* calcium ferrite (I4̄, #82): r²SCAN+U highest magnetic moment on any atom 3.72 Bohr magnetons, μ_0M_s 0.00 T, energy of the lowest non-ferromagnetic order relative to the ferromagnetic state -284.7 meV per magnetic atom; vs expt.: CaFe2O4 (Pnma): ordered moment 4 μB (for Fe, 4.2 K)
* Cs2FeAuF6 (Fm-3m): r²SCAN+U highest magnetic moment on any atom 4.05 Bohr magnetons, μ_0M_s 0.00 T, energy of the lowest non-ferromagnetic order relative to the ferromagnetic state -15.5 meV per magnetic atom
* Al₃FeMg₂S₈ (Imm2, #44): r²SCAN highest magnetic moment on any atom 3.58 Bohr magnetons, μ_0M_s 0.00 T, energy of the lowest non-ferromagnetic order relative to the ferromagnetic state -88 meV per magnetic atom
* VKF₄ (Pnma, #62): r²SCAN+U highest magnetic moment on any atom 1.50 Bohr magnetons, μ_0M_s 0.00 T, energy of the lowest non-ferromagnetic order relative to the ferromagnetic state -2 meV per magnetic atom
* Ti₃NiS₆ (P3̄1c, #163): r²SCAN highest magnetic moment on any atom 0.93 Bohr magnetons, μ_0M_s 0.02 T, absolute spin polarisation at the Fermi level 55 %, energy of the lowest non-ferromagnetic order relative to the ferromagnetic state 20 meV per magnetic atom
* europium orthosilicate (Ama2, #40): r²SCAN highest magnetic moment on any atom 6.72 Bohr magnetons, μ_0M_s 1.61 T, energy of the lowest non-ferromagnetic order relative to the ferromagnetic state 13 meV per magnetic atom; vs expt.: Eu2SiO4 (P21/c): ordered moment 6.36 μB (for Eu, saturation magnetization per Eu ion); Eu2SiO4 (orthorhombic, Pnma): saturation moment per atom 1.71 μB (powder, 0 K)
* manganese(III) oxide (C2/c, #15): r²SCAN+U highest magnetic moment on any atom 3.35 Bohr magnetons, μ_0M_s 0.00 T, energy of the lowest non-ferromagnetic order relative to the ferromagnetic state -30 meV per magnetic atom; vs expt.: Mn2O3 (Pbca): ordered moment 3.3 μB (for Mn, 2 K, neutron powder diffraction)
* Th2UTe6 (Immm): GGA-PBE highest magnetic moment on any atom 2.67 Bohr magnetons, μ_0M_s 0.00 T, absolute spin polarisation at the Fermi level 0.0 %, energy of the lowest non-ferromagnetic order relative to the ferromagnetic state 0.0 meV per magnetic atom
* ZnCu₄Zr₂ (R3̄m, #166): r²SCAN (remark: the magnetic order is undecided) highest magnetic moment on any atom 0.06 Bohr magnetons, μ_0M_s 0.03 T, absolute spin polarisation at the Fermi level 6 %, energy of the lowest non-ferromagnetic order relative to the ferromagnetic state 1 meV per magnetic atom
* iron dioxide (I4₁/amd, #141): r²SCAN+U highest magnetic moment on any atom 3.27 Bohr magnetons, μ_0M_s 0.00 T, energy of the lowest non-ferromagnetic order relative to the ferromagnetic state -172.3 meV per magnetic atom
* Th3PaO8 (Cmmm): r²SCAN highest magnetic moment on any atom 0.73 Bohr magnetons, μ_0M_s 0.00 T, energy of the lowest non-ferromagnetic order relative to the ferromagnetic state -16.9 meV per magnetic atom
* Fe₅O₈ (C2, #5): r²SCAN highest magnetic moment on any atom 3.87 Bohr magnetons, μ_0M_s 0.00 T, energy of the lowest non-ferromagnetic order relative to the ferromagnetic state -226 meV per magnetic atom